Calculated properties

r2SCAN meta-GGA gives orthorhombic La7Ni2S2 in Imm2 a nearest neighbours (La–Ni) of 2.82 Å and a nearest neighbours (La–S) of 2.99 Å.

r2SCAN meta-GGA gives Ca5GaAl4Si5 in P-6m2 a colour CIELAB (L*) of 69, a colour CIELAB (a*) of -2, a colour CIELAB (b*) of -4 and a colour CIELAB (C*) of 5.

r2SCAN+U predicts that tetragonal CuLa2O12Sr2Ti3 in P4/mmm has a mean Bader basin volume (Sr) of 17.3 Å³, a mean Bader basin volume (La) of 17.3 Å³, a mean Bader basin volume (Cu) of 9.1 Å³, a mean Bader basin volume (Ti) of 6.7 Å³ and a mean Bader basin volume (O) of 12.9 Å³.

r2SCAN meta-GGA predicts that CaAg3In3 in Pmmn has a volume of 23.1 Å³ per atom.

In the lab, ZnO (P63mc) shows a band gap of 3.37 eV (powder, 10 K, photoluminescence). HSE06 hybrid DFT predicts that ZnO in Pm-3n has a theoretical band gap of 2.70 eV.

r2SCAN+U gives Cs2CrH4F10 in P21/c a formation energy of -2.39 eV per atom.

r2SCAN with spin–orbit coupling predicts that tetragonal As2MgRb2Yb in P-4m2 has a valence spin splitting of 34 meV and a conduction spin splitting of 0.00 meV.

r2SCAN meta-GGA predicts that monoclinic Cu3Pd2Sc4 in C2/m has a plasma frequency of 3.77 eV, a rms Fermi velocity of 4.11 ×10⁵ m/s, a resistivity times mean free path of 15.5 ×10⁻¹⁶ Ω m², a lowest plasma frequency of 3.58 eV, a highest plasma frequency of 4.03 eV and a resistivity times mean free path along best axis of 14.3 ×10⁻¹⁶ Ω m².

Experiment gives C17H23Cl2N3O2Zn (P1) a volume of 10.04 Å³/atom (150 K, diffraction). r2SCAN+rVV10 predicts that triclinic C17H23Cl2N3O2Zn in P1 has a volume of 9.4 Å³ per atom.

r2SCAN+rVV10 gives orthorhombic Co2Se in Cmcm a states at the Fermi level of 0.75 per eV per atom.

r2SCAN meta-GGA gives Sc6Mg5Sn in Cmmm a magnetic moment of 0.00 μB per atom.

r2SCAN+U predicts that MnSb2O6Se in C2/c has a mean Bader basin volume (Mn) of 11.1 Å³, a mean Bader basin volume (Sb) of 20.1 Å³, a mean Bader basin volume (O) of 14.1 Å³ and a mean Bader basin volume (Se) of 15.1 Å³.

r2SCAN meta-GGA gives monoclinic Ga7Mg2Zn2 in C2/m a width of hyperbolic range of 0.00 eV and a mean interband ε2 from 800 to 2500 nm of 96.

r2SCAN meta-GGA gives monoclinic IrLa3Pt in C2/m an electrons per atom (filled shells, Pt 5d) of 8.9 and a band centre from the Fermi level (filled shells, Pt 5d) of -3.73 eV.

r2SCAN meta-GGA predicts that orthorhombic Fe4Ge2Zr in Pnnm has a magnetisation of 1.15 T and a spin polarisation at Fermi level of 4 %.

r2SCAN meta-GGA predicts that tetragonal BaCuGa2Pd in P4/nmm has a mean Bader basin volume (Ba) of 25.9 Å³, a mean Bader basin volume (Pd) of 21.7 Å³, a mean Bader basin volume (Cu) of 19.6 Å³ and a mean Bader basin volume (Ga) of 19.3 Å³.